- Zr2TaRu6Zn3 in Cmmm: DFT-PBEsol average volume per atom 15 A^3/atom
- rhombohedral Ca-Ga-Al compound Ca₂GaAl in R3m, no. 160: rVV10 average volume per atom 30 A^3/atom
- orthorhombic GaAl₂BP₄ in Pmm2, no. 25, at 3 gigapascals: DFT-PBEsol average volume per atom 17 A^3/atom
- InAlTe2 in C2/m: DFT-PBEsol average volume per atom 35 A^3/atom
- antiperovskite Mn₄N in Pm3̄m, no. 221: r2SCAN+rVV10 average volume per atom 13 A^3/atom; vs experiment: volume = 11.57 Å³/atom (diffraction)
- trigonal hafnium tin sulfide (Hf₂SnS₆) in P3̄m1, no. 164: DFT (LDA) average volume per atom 21 A^3/atom
- monoclinic CaMnTe₂O₈ in C2/m, no. 12: r2SCAN0 average volume per atom 14 A^3/atom
- H2SeCl in P1, at 2 GPa: rVV10 average volume per atom 17 A^3/atom
- tetragonal Ti-Cu-In compound Ti₂CuIn in P4/mmm, no. 123: DFT-r2SCAN average volume per atom 17 A^3/atom
- L12 TiAl₃: BEEF-vdW average volume per atom 16 A^3/atom
- cubic zirconium germanide (ZrGe) in Fm3̄m, no. 225: SCAN average volume per atom 20 A^3/atom
- orthorhombic lead oxide (Pb₃O₄) in Pbam, no. 55: DFT-PBEsol average volume per atom 17 A^3/atom; vs experiment: Pb3O4 (P42/mbc): volume = 18.20 Å³/atom (293 K, diffraction)